Computed values

crystal	space group	experimental value	method	remark	ΔHf [eV per atom]
double perovskite Cs2NaScBr6	Fm-3m	-	DFT-PBEsol	-	-1.9
HgZn3Se4	P3m1	-	PET-OMAD-S (machine-learned potential)	-	-0.5
ScWN3	P21/m, no. 11	-	DFT-r2SCAN	-	-1.1
wurtzstannite copper zinc tin sulfide	-	Cu2ZnSnS4 (I-4): formation enthalpy = -468 kJ/mol (at 298 K, by reaction calorimetry from simple sulphides)	DFT-PBEsol	-	-0.5
Cs3KRb2Au3I3	Cm, no. 8	-	PET-MAD-S 1.6 (machine-learned potential)	-	-1.0
Li2HgTe2	I4/mmm, no. 139	-	DFT-HSE06	-	-0.6
Pb5HgS6	P-3m1, no. 164	-	DFT-HSE06	-	-0.5
IrCu8	I4/mmm	-	OFR2	doubtful: it includes the strain energy of another functional's geometry	0.0
W2Ru2CN	Imm2	-	DFT-PBEsol	-	0.1
V2W	I4/mmm, no. 139	-	DFT-HSE06	-	0.0
Ca2SbBr	P4/mmm, no. 123	-	AM05	-	-1.4
Ba6InGaO10	I-42m, no. 121	-	SCAN+rVV10	-	-2.5
Ir3ZnGa2	P4/mmm, no. 123	-	DFT-PBEsol	-	-0.4
MgY2Au	P4/mmm	-	DFT (LDA)	-	-0.5
La2YCl3	C2/m, no. 12	-	r²SCAN+D3(BJ)	-	-1.8
LaSbO4 (lanthanum orthoantimonate)	I41/a, no. 88	-	DFT-HSE06	-	-2.4
Zn3Ga2O6	R3m, no. 160	-	DFT (LDA)	doubtful: it includes the strain energy of another functional's geometry	-1.9
Cd2SnGeP4	I-4, no. 82	-	PET-MAD-S 1.6 (machine-learned potential)	-	-0.2
Ba2Zn2SiAl	P-6m2, no. 187	-	PET-MAD-S 1.6 (machine-learned potential)	-	-0.3
WMoPtNi	Pmmm, no. 47	-	DFT-r2SCAN	-	-0.1
Ti3HfC3N	Amm2, no. 38	-	WC	doubtful: it includes the strain energy of another functional's geometry	-1.3
Cd3Te2Cl2	I213, no. 199	-	DFT-PBEsol	-	-0.6
Ti4AlN2S	P-6m2	-	rSCAN	-	-1.5
CuPbBi	F-43m, no. 216	-	DFT-HSE06	-	0.1